formula, space group, case, functional, remark, result, experiment
NZnZr2, Cmcm, -, PBEsol, -, polycrystalline transverse sound velocity 3.479 km s⁻¹; elastic Debye temperature θD 464.8 K, -
CaMg5Zn2, Immm, -, HSE06, -, volume 23.0 A^3/atom, -
Be2SnGeP4, I-4, "(100) surface, 5.3 Å film", LDA, "doubtful: the cells may differ in a second way, such as a distortion that only some of them made, so their differences needn't come from the stated change", E_vac − E_VBM 4.83 eV, -
AgMgSn, I4/mmm, -, r2SCAN+SOC, doubtful: it includes the strain energy of another functional's geometry, E_f -0.07 eV atom⁻¹, -
ordered Cd0.25Hg0.25Zn0.5Te0.75Se0.25, Pm, -, PET-MAD-S 1.6 (machine-learned potential), -, polycrystalline transverse sound velocity 1.685 km s⁻¹; elastic Debye temperature θD 180.3 K, -
vacancy-ordered double perovskite rubidium hexabromopalladate(IV), -, "(110) face, 14.6 Å thick film", r2SCAN+D3(BJ)-ATM, -, surface energy γ 0.20 J m⁻², -
platinum monoboride (PtB), -, "(11-20)-cut slab, ca. 9 Å thick, outermost platinum exchanged for nickel", HSE06, -, density of states within about 0.2 eV of the Fermi energy 0.126 states/eV per atom, -
GaNbO4, Pnc2, "(010) surface, 9.3 Å film", r²SCAN, -, conduction band minimum below the vacuum level 5.50 eV, -
Ag3PdSc4(110), P4/mmm, 7.1 Å thick film, HSE03, -, work function φ 3.49 eV, -
As2LaPt2Sr(11-20), P-3m1, 4.3 Å thick film, PBEsol, -, density of states within about 0.2 eV of the Fermi energy 0.329 states/eV per atom, -
Ge, P43212, -, GFN1-xTB (tight binding), -, volume 22.4 A^3/atom, volume = 20.45 Å³/atom (diffraction)
Pt2Te2Se3S5, P1, -, r²SCAN, doubtful: the gap is so narrow that the bands may be inverted, harmonic average of the effective mass of holes over crystal directions 0.704 m₀, -
α-La2O6W(010), -, 8.8 Å thick film, r²SCAN, -, surface energy γ 0.65 J m⁻², -
vanadium digermanide (VGe2), I4/mmm, "(100) face, 6.5 Å thick film", WC, -, work function φ 4.36 eV, -
AuCu2Rh(110), P4/mmm, 3.9 Å thick film, rVV10, doubtful: it includes the strain energy of another functional's geometry, surface energy γ 1.63 J m⁻², -
HfN2Sc(11-20), R-3m, 9.5 Å thick film, HSE12s, -, density of states within about 0.2 eV of the Fermi energy 0.384 states/eV per atom, -